{"compound": "Ni2La2BaO6", "space_group": "I4/mmm, No. 139", "method": "r²SCAN+U", "calculated least direct gap [eV]": 1.92}
{"compound": "RbTaN2", "space_group": "I-42d", "method": "PBE", "density [g/cm³]": 6.05, "cohesive energy [eV/atom]": 5.77}
{"compound": "K2CrF6", "space_group": "I4/mmm", "method": "r²SCAN+rVV10", "remark": "the magnetic order is undecided", "largest atomic moment [μB]": 1.59, "magnetisation [T]": 0.18, "lead of parallel spins over the best other order [meV per magnetic atom]": 1}
{"compound": "MoAl2PtO6", "space_group": "Cmmm, No. 65", "method": "r2SCAN", "density [g/cm³]": 7.61, "cohesive energy [eV/atom]": 5.79, "states at Fermi level [per eV per atom]": 0.119}
{"compound": "YCo2B6", "space_group": "Cmmm", "method": "r2SCAN", "bulk modulus [GPa]": 227}
{"compound": "TiF2", "space_group": "Fm-3m, No. 225", "method": "r2SCAN", "net moment [μB/atom]": 0.00}
{"compound": "Mn2Ta", "space_group": "Fd-3m, No. 227", "method": "PBE", "shear modulus [GPa]": 83, "Young's modulus [GPa]": 220}
{"compound": "VTl3O4", "space_group": "I-43m, No. 217", "method": "r²SCAN+rVV10", "energy of formation [eV/atom]": -1.61}
{"compound": "Ni3Ca2O8", "space_group": "R-3m, No. 166", "method": "r²SCAN+rVV10", "net moment [μB/atom]": 0.00}
{"compound": "CaMgZnBi2", "space_group": "P3m1", "method": "r2SCAN", "density [g/cm³]": 6.35, "energy above competing phases [meV/atom]": 23, "cohesive energy [eV/atom]": 2.50}
{"compound": "KAgO", "space_group": "P63/mmc", "method": "r2SCAN", "volume [Å³/atom]": 18.6, "measured": "KAgO (I-4m2): volume 22.34 Å³/atom (diffraction)"}
{"compound": "Pd2MgCs2Se4", "space_group": "Fmmm, No. 69", "method": "HSEsol", "calculated least direct gap [eV]": 1.81, "density [g/cm³]": 5.09, "energy above competing phases [meV/atom]": 81}
{"compound": "Ga2Ni5Mg3H3", "space_group": "Pmmm, No. 47", "method": "r2SCAN", "volume [Å³/atom]": 10.6}
{"compound": "InCd2LiS4", "space_group": "Cm, No. 8", "method": "HSE06", "calculated least direct gap [eV]": 2.36, "density [g/cm³]": 4.06, "energy above competing phases [meV/atom]": 22}
{"compound": "SrCa2TeO6", "space_group": "Pc", "method": "r2SCAN", "volume [Å³/atom]": 13.5}
{"compound": "Fe2SiSe4", "space_group": "Pnma", "method": "r2SCAN", "volume [Å³/atom]": 21.3}
{"compound": "Al3Fe2Y3O12 garnet", "method": "r²SCAN+U", "energy of formation [eV/atom]": -3.23}
{"compound": "PdCs2I2Cl4", "space_group": "I4/mmm, No. 139", "method": "HSEsol", "net moment [μB/atom]": 0.00}
{"compound": "Ta3Na2Se9", "space_group": "Amm2, No. 38", "method": "r2SCAN", "energy of formation [eV/atom]": -0.92}
{"compound": "AgBiS2", "space_group": "I41/amd", "method": "r2SCAN", "net moment [μB/atom]": 0.00}
{"compound": "ZnMgRb2Br6", "space_group": "P4/m, No. 83", "method": "HSE06, on r²SCAN's cells", "HSE06 gap's slope with pressure [meV per GPa]": 162.6, "slope of the HSE06 band gap with the logarithm of the volume [eV]": -4.94}
{"compound": "Al3B2P5O20", "space_group": "C2, No. 5", "method": "HSE06", "calculated band gap [eV]": 8.10}
{"compound": "Ca3Be2F10", "space_group": "P-1", "method": "PBE", "energy of formation [eV/atom]": -3.60}
{"compound": "TcWLi2O6", "space_group": "R3, No. 146", "system": "transition: Néel", "method": "r²SCAN linear response, Monte Carlo", "Néel temperature by linear response [K]": 83}